Calculations on Zr2MoO4(PO4)2 in Pbcn with r2SCAN meta-GGA yield a gap slope with pressure of 34.2 meV/GPa, a calculated gap slope with log volume of -2.18 eV, a calculated least direct gap slope with log volume of -2.04 eV and a hydrostatic bulk modulus of 63.7 GPa.

With r2SCAN+U, we obtain for RbCrF5 in Pmc21 a gap slope with pressure of -22.2 meV/GPa, a calculated gap slope with log volume of 0.47 eV, a calculated least direct gap slope with log volume of 0.47 eV, a log moment slope with log volume of 0.01 and a hydrostatic bulk modulus of 21.3 GPa.

With r2SCAN meta-GGA, we obtain for T-YTaO4 in I41/a a gap slope with pressure of 1.0 meV/GPa, a calculated gap slope with log volume of -0.14 eV, a calculated least direct gap slope with log volume of -1.10 eV and a hydrostatic bulk modulus of 138 GPa.

Calculations on C32H20Cl4Cu2N2O8 in C2/m with r2SCAN+rVV10 yield a gap slope with pressure of -112 meV/GPa, a calculated gap slope with log volume of 1.30 eV, a calculated least direct gap slope with log volume of 1.27 eV and a hydrostatic bulk modulus of 11.6 GPa.

With r2SCAN meta-GGA, we obtain for La2 Mg1 O6 Zr1 in R-3 a gap slope with pressure of 4.7 meV/GPa, a calculated gap slope with log volume of -0.69 eV, a calculated least direct gap slope with log volume of -0.61 eV and a hydrostatic bulk modulus of 148 GPa.

With r2SCAN meta-GGA, we obtain for O3 Y2 in R-3c a gap slope with pressure of 2.9 meV/GPa, a calculated gap slope with log volume of -0.41 eV, a calculated least direct gap slope with log volume of -1.29 eV and a hydrostatic bulk modulus of 143 GPa. Measurements on O3 Y2 (Ia-3) find a bulk modulus of 148.9 GPa (polycrystal, 99.7% dense, ultrasonic).

With r2SCAN meta-GGA, we obtain for Ba1 Ca1 Cu1 F6 in Imma a gap slope with pressure of -24.7 meV/GPa, a calculated gap slope with log volume of 1.71 eV, a calculated least direct gap slope with log volume of 1.65 eV, a log moment slope with log volume of 0.05 and a hydrostatic bulk modulus of 69.0 GPa.

Calculations on F4 K2 Pd1 in C2/m with r2SCAN meta-GGA yield a gap slope with pressure of 17.6 meV/GPa, a calculated gap slope with log volume of -0.51 eV, a calculated least direct gap slope with log volume of -0.42 eV and a hydrostatic bulk modulus of 29.0 GPa.

With r2SCAN+rVV10, we obtain for Ba2 Bi1 Fe1 Se5 in Pnma a gap slope with pressure of -62.3 meV/GPa, a calculated gap slope with log volume of 1.99 eV, a calculated least direct gap slope with log volume of 1.79 eV, a log moment slope with log volume of 0.15 and a hydrostatic bulk modulus of 32.0 GPa.

Calculations on Ge1 In2 N4 Zn1 in I-42m with r2SCAN meta-GGA yield a gap slope with pressure of 24.5 meV/GPa, a calculated gap slope with log volume of -3.87 eV, a calculated least direct gap slope with log volume of -3.87 eV and a hydrostatic bulk modulus of 158 GPa.

With r2SCAN+U, we obtain for Fe3O2(BO3) in Pbam a gap slope with pressure of -6.3 meV/GPa, a calculated gap slope with log volume of 1.07 eV, a calculated least direct gap slope with log volume of 1.07 eV, a log moment slope with log volume of 0.09 and a hydrostatic bulk modulus of 170 GPa.

With r2SCAN meta-GGA, we obtain for Al1 Na3 O8 P2 in C2/m a gap slope with pressure of 71.5 meV/GPa, a calculated gap slope with log volume of -6.65 eV, a calculated least direct gap slope with log volume of -6.88 eV and a hydrostatic bulk modulus of 93.1 GPa.

Calculations on Cs4 H10 Mg3 in Cmce with r2SCAN meta-GGA yield a gap slope with pressure of 17.7 meV/GPa, a calculated gap slope with log volume of -0.36 eV, a calculated least direct gap slope with log volume of -0.56 eV and a hydrostatic bulk modulus of 20.6 GPa.

Calculations on As1 Mg1 Sb1 Sr2 in Cmc21 with r2SCAN+rVV10 yield a gap slope with pressure of -28.6 meV/GPa, a calculated gap slope with log volume of 1.15 eV and a hydrostatic bulk modulus of 40.1 GPa.

With r2SCAN+rVV10, we obtain for Cd3BeTe4 in I-42m a gap slope with pressure of 80.5 meV/GPa, a calculated gap slope with log volume of -3.75 eV, a calculated least direct gap slope with log volume of -3.75 eV and a hydrostatic bulk modulus of 46.6 GPa.

Calculations on Cr2 O7 Y2 in I41/a with r2SCAN+U yield a gap slope with pressure of -5.1 meV/GPa, a calculated gap slope with log volume of 1.07 eV, a calculated least direct gap slope with log volume of 0.37 eV, a log moment slope with log volume of 0.60 and a hydrostatic bulk modulus of 209 GPa.

With r2SCAN+U, we obtain for Lu1 Mn1 O3 in Pnma a gap slope with pressure of -19.7 meV/GPa, a calculated gap slope with log volume of 3.58 eV, a calculated least direct gap slope with log volume of 3.56 eV, a log moment slope with log volume of 0.16 and a hydrostatic bulk modulus of 181 GPa.

With r2SCAN meta-GGA, we obtain for Cr1 O24 P6 Sn3 in R3 a gap slope with pressure of 17.2 meV/GPa, a calculated gap slope with log volume of -1.05 eV, a calculated least direct gap slope with log volume of -0.92 eV and a hydrostatic bulk modulus of 60.8 GPa.

With r2SCAN+rVV10, we obtain for C15H23NO5 in P1 a gap slope with pressure of -77.9 meV/GPa, a calculated gap slope with log volume of 0.98 eV, a calculated least direct gap slope with log volume of 0.94 eV and a hydrostatic bulk modulus of 12.6 GPa.

With r2SCAN+rVV10, we obtain for Pt2SnSe6 in C2/m a gap slope with pressure of -207 meV/GPa, a calculated gap slope with log volume of 6.58 eV, a calculated least direct gap slope with log volume of 3.10 eV and a hydrostatic bulk modulus of 31.8 GPa.

With r2SCAN+rVV10, we obtain for C5H5NO3SZn in P21/c a gap slope with pressure of -50.9 meV/GPa, a calculated gap slope with log volume of 0.64 eV, a calculated least direct gap slope with log volume of 1.10 eV and a hydrostatic bulk modulus of 12.6 GPa.

Calculations on Mg2Al2S5 in P-3m1 with r2SCAN+rVV10 yield a gap slope with pressure of -14.6 meV/GPa, a calculated gap slope with log volume of 0.62 eV and a hydrostatic bulk modulus of 42.4 GPa.

Calculations on FePdF6 in R-3 with r2SCAN+U yield a gap slope with pressure of 1.2 meV/GPa, a calculated gap slope with log volume of -0.04 eV, a calculated least direct gap slope with log volume of 0.10 eV, a log moment slope with log volume of -0.03 and a hydrostatic bulk modulus of 30.5 GPa.

Calculations on Ag8 Ba1 S5 in P21/m with r2SCAN meta-GGA yield a gap slope with pressure of -1.1 meV/GPa, a calculated gap slope with log volume of 0.06 eV, a calculated least direct gap slope with log volume of -0.16 eV and a hydrostatic bulk modulus of 52.2 GPa.

With r2SCAN+rVV10, we obtain for C6H13NO4 in P2/c a gap slope with pressure of -48.6 meV/GPa, a calculated gap slope with log volume of 0.54 eV, a calculated least direct gap slope with log volume of 0.56 eV and a hydrostatic bulk modulus of 11.0 GPa.

With r2SCAN+rVV10, we obtain for As2 Rb3 Sc1 in Ibam a gap slope with pressure of 162 meV/GPa, a calculated gap slope with log volume of -2.98 eV, a calculated least direct gap slope with log volume of -2.98 eV and a hydrostatic bulk modulus of 18.4 GPa.

Calculations on Ag3 Cs1 Er2 Te5 in Cmcm with r2SCAN+rVV10 (remark: 4f levels left out) yield a gap slope with pressure of -75.5 meV/GPa, a calculated gap slope with log volume of 2.97 eV, a calculated least direct gap slope with log volume of 2.38 eV and a hydrostatic bulk modulus of 39.4 GPa.

With r2SCAN+U, we obtain for Ca1 Ni1 O4 Pd1 in Imma a gap slope with pressure of -4.9 meV/GPa, a calculated gap slope with log volume of 0.67 eV, a calculated least direct gap slope with log volume of 0.95 eV, a log moment slope with log volume of 0.00 and a hydrostatic bulk modulus of 138 GPa.

With r2SCAN meta-GGA, we obtain for B2 Be1 Na2 O5 in C2/c a gap slope with pressure of 141 meV/GPa, a calculated gap slope with log volume of -6.55 eV, a calculated least direct gap slope with log volume of -6.95 eV and a hydrostatic bulk modulus of 46.6 GPa.

Calculations on Mn1 Mo1 O6 Ti1 in P42nm with r2SCAN+U yield a gap slope with pressure of 20.4 meV/GPa, a calculated gap slope with log volume of -4.42 eV, a calculated least direct gap slope with log volume of -4.42 eV, a log moment slope with log volume of 0.39 and a hydrostatic bulk modulus of 217 GPa.

With r2SCAN meta-GGA, we obtain for NaCl-type SrO a gap slope with pressure of -3.8 meV/GPa, a calculated gap slope with log volume of 0.36 eV, a calculated least direct gap slope with log volume of 1.07 eV and a hydrostatic bulk modulus of 93.7 GPa. As measured, it has a bulk modulus of 91.2 GPa (adiabatic).

Calculations on Ba1 Ca2 Se4 Sr1 in P2/m with r2SCAN+rVV10 yield a gap slope with pressure of -47.0 meV/GPa, a calculated gap slope with log volume of 2.26 eV, a calculated least direct gap slope with log volume of 2.23 eV and a hydrostatic bulk modulus of 48.0 GPa.